Crystal  Symmetry  Theory  Result  experiment
α-silver aluminum oxide  -  DFT-HSE06  computed bandgap 2.8 eV  band gap 3.2 eV (3-layer polytype, powder, diffuse reflectance)
YSc2S3  P-3m1  DFT-r2SCAN  cell volume per atom 19 Å³ per atom  -
YInS₃(100) surface  Pnma, #62  DFT-r2SCAN  ionisation energy 6.3 eV  -
titanium diantimonide(110) surface  I4/mcm, #140  r2SCAN+rVV10  work function Φ 5.0 eV  -
CsCu₃O₂  P-3m1, #164  DFT-HSE06  computed bandgap 2.8 eV  -
ScCd₈Al₇Sb₈Te₈  P1, #1  HSEsol  formation energy from the elements -0.4 eV/atom  -
BaSr₁₅Sc₃₂O₆₄  Fmm2, #42  DFT-HSE06  computed bandgap 4.5 eV  -
Ti₂GeC MAX phase  -  r2SCAN+rVV10  bulk elastic modulus 170 GPa  bulk modulus 211 GPa (298 K, compression)